When TiCo₃B₂ (P6/mmm) is calculated with DFT (PBE), the theoretical VBM–CBM gap is 0.00 eV.

When LaThTaO₆ (Cmc2₁) is calculated with hybrid DFT (HSE06), the theoretical VBM–CBM gap is 4.86 eV.

We ran r2SCAN0 on Li₂BeF₄ (Pbam) and found that its theoretical VBM–CBM gap is 12.70 eV.

We ran DFT (r2SCAN) on Dy3Mg2MoS8 (P-43m) (remark: 4f levels left out) and found that its theoretical VBM–CBM gap is 1.74 eV.

We ran DFT (r2SCAN) on Na₄WO₅ (I4/m) (NSP calculation) and found that its theoretical VBM–CBM gap is 3.46 eV.

When Be₂ScAlTe₅ (P3m1) is calculated with hybrid DFT (HSE06), the theoretical VBM–CBM gap is 0.76 eV.

When Cu₆I₅Br (P3m1) is calculated with hybrid DFT (HSE06), the theoretical VBM–CBM gap is 2.56 eV.

We ran r2SCANh on BaPa₂O₆ (Pnma) and found that its theoretical VBM–CBM gap is 4.38 eV.

We ran optB86b-vdW on KZnAs (P6₃/mmc) and found that its theoretical VBM–CBM gap is 0.37 eV.

When LaBiTe₃ (R3m) is calculated with hybrid DFT (HSE06), the theoretical VBM–CBM gap is 1.28 eV.

We ran DFT (r2SCAN) on MnCo₄Ga₂Al (I4/mmm) and found that its theoretical VBM–CBM gap is 0.00 eV.

We ran hybrid DFT (HSE06) on AgSbP2S6 (P-31c) and found that its theoretical VBM–CBM gap is 1.90 eV.

We ran hybrid DFT (HSE06) on Bi₄I (C2/m) and found that its theoretical VBM–CBM gap is 0.00 eV.

We ran hybrid DFT (HSE06) on Cs₂P₄S₁₁ (P1) and found that its theoretical VBM–CBM gap is 3.26 eV.

We ran DFT (r2SCAN) on Hf₆Pd₃Au₄Sn₇ (R3) and found that its theoretical VBM–CBM gap is 0.57 eV.

We ran DFT (PBE) on K₂Cr₅S₈ (R3̄m) and found that its theoretical VBM–CBM gap is 0.00 eV.

We ran hybrid DFT (HSE06) on LaZn₃P₃ (R3m) and found that its theoretical VBM–CBM gap is 0.61 eV. In the lab, LaZn3P3 (hexagonal ScAl3C3-type, P63/mmc) shows a band gap of 0.4 eV (powder, UV-Vis diffuse reflectance).

When Sm₂MnTcO₆ (P2₁/c) is calculated with hybrid DFT (HSE06) (remark: 4f levels left out), the theoretical VBM–CBM gap is 2.57 eV.

When NaBeP (P6̄m2) is calculated with DD-r2SCANH, the theoretical VBM–CBM gap is 1.73 eV.

We ran hybrid DFT (HSE06) on CaPtSn₂O₆ (Cmmm) and found that its theoretical VBM–CBM gap is 0.91 eV.

We ran DFT (PBE) on LiZnSb (F-43m) and found that its theoretical VBM–CBM gap is 0.59 eV.

We ran hybrid DFT (HSE06) on Cs₂CdPtCl₆ (I4/mmm) and found that its theoretical VBM–CBM gap is 2.66 eV.

When Na₆(C₂)(CN₂)₂ (C2/m) is calculated with hybrid DFT (HSE06), the theoretical VBM–CBM gap is 5.29 eV.

When Pd₂GaBr₇ (P1̄) is calculated with r2SCAN+rVV10, the theoretical VBM–CBM gap is 1.01 eV.